With PBE+D3(BJ), we obtain for PtS2 (P-3m1) (-1.5% uniaxial strain along [11-20]) an energy relative to the unstrained cell of 2.086 meV/atom and a uniaxial stress, positive in tension of -2.566 GPa.
Calculations on rhombohedral Li4Fe3NiO8 (R-3m) ((0001)-plane biaxial strain: -3.6%) with revTPSS yield a density of states within about 0.4 eV of the Fermi level of 0.390 states/eV per atom, a spin polarisation near the Fermi level of -43.93 % and a largest spin moment on one atom of 1.246 μB.
With GGA-PBE, we obtain for cubic Hf2Co21C6 (Fm-3m) a lattice constant a of 10.44 Å.
With GGA-PBEsol, we obtain for FeAsCl (Pmn21) a hole mass (harmonic mean over directions) of 1.444 m_e.
Calculations on orthorhombic CaPbZr2O6 (Pmm2) with GGA-PBE yield a density of 5.915 g/cm³, a mean distance to the nearest neighbour of 2.119 Å, a lattice constant a of 4.096 Å, a lattice constant b of 8.232 Å, a lattice constant c of 4.378 Å and a mean distance from the Ca site to its 12 nearest neighbours of 2.902 Å.
Calculations on orthorhombic YWFe6Co5 (Imm2) with GGA-PBE yield a formation energy of 0.0 eV per atom.
With RPBE, we obtain for trigonal LaYO3 (P-3m1) ((0001)-plane biaxial strain: +3.6%) a volume of 16 Å³ per atom.
In the lab, unstrained CoGe (P213) shows a band gap of 0 eV (metallic, no gap). With GGA-PBE, we obtain for rhombohedral CoGe (R-3m) ((11-20)-plane biaxial strain: -0.5%) a theoretical band gap of 0.0 eV.